Simulation summary

DFT (PBEsol) gives Cu2CdGeS2Te2 [Fmm2] (-0.75% uniaxial strain along [001]) a volume of 23 Å³ per atom. DFT (PBEsol) predicts that L10 CoNi (input structure: Cmmm, No. 65) has a volume of 10 Å³ per atom. rev-vdW-DF2 gives SnV₂S₅Te [P3m1, #156] (+1.5% equibiaxial strain in (0001)) a volume of 20 Å³ per atom. DFT (PBEsol) gives Pd₂Ge [P6₃/mmc, #194] a volume of 15 Å³ per atom. r2SCAN+rVV10 predicts that BiCrI₆ [C2, #5] has a volume of 39 Å³ per atom. DFT (PBEsol) predicts that WSi [P213] (+3% uniaxial strain along [111]) has a volume of 14 Å³ per atom. MACE-MPA-0 (machine-learned potential) predicts that ZnInGeAs₃ [Cm, #8] (-3% equibiaxial strain in (001)) has a volume of 25 Å³ per atom. HSE06+D3 predicts that ordered Sb₂AsTe₀.₅S₁.₅ [Cm, #8] has a volume of 26 Å³ per atom. PET-MAD-S 1.6 (machine-learned potential) gives Al₃BNP₃ [Cm, #8] (+1% equibiaxial strain in (010)) a volume of 16 Å³ per atom. PET-OMAD-S (machine-learned potential) predicts that YSc₂Au₃ [P4/mmm, #123] has a volume of 20 Å³ per atom. When GdPd3B (Pm-3m) is measured, the volume is 14.25 Å³/atom (diffraction). HISS predicts that GdPd₃B [Pm3̄m, #221] has a volume of 16 Å³ per atom. r2SCAN+rVV10 predicts that Pb₂SeBr₂ [R3̄m, #166] has a volume of 33 Å³ per atom. rev-vdW-DF2 predicts that TiMo₃Se₆Te₂ [Imm2, #44] (pressure: 8 GPa) has a volume of 19 Å³ per atom. hybrid DFT (HSE06) gives La4RuZn3 [Pmm2] a volume of 27 Å³ per atom. SevenNet-l3i5 (machine-learned potential) gives Au4Cu3 [Immm] a volume of 16 Å³ per atom. optPBE-vdW gives InBPSb [P2221] (remark: doubtful: it relaxed to a cell whose proportions differ from the given one's by over 8%) a volume of 23 Å³ per atom. r2SCAN-L gives Ba₂TiTaO₆ [Fm3̄m, #225] (pressure: 4.5 GPa) a volume of 13 Å³ per atom. PET-OMat-S (machine-learned potential) gives CuBiS [P1, #1] a volume of 24 Å³ per atom. hybrid DFT (HSE06) gives Rb₂AgBiF₆ [Fm3̄m, #225] a volume of 20 Å³ per atom. DFT (PBEsol) gives Ba₂VO₃H [Immm, #71] (pressure: 12 GPa) (remark: doubtful: it relaxed to a cell whose proportions differ from the given one's by over 8%) a volume of 13 Å³ per atom. SOGGA predicts that PtCu₃Al₃ [R3m, #160] has a volume of 13 Å³ per atom. As measured, SbNS2Cl6 (Immm) at ambient pressure has a volume of 26.22 Å³/atom (diffraction). HSE06+D3 gives SbNS₂Cl₆ [Immm, #71] (pressure: 6 GPa) a volume of 21 Å³ per atom. mBEEF gives Sr₂Pd₄As₃ [I4̄m2, #119] (pressure: 4 GPa) a volume of 20 Å³ per atom. PET-OMAD-S (machine-learned potential) gives AgHg₂AlSe₂S₂ [P1, #1] a volume of 25 Å³ per atom.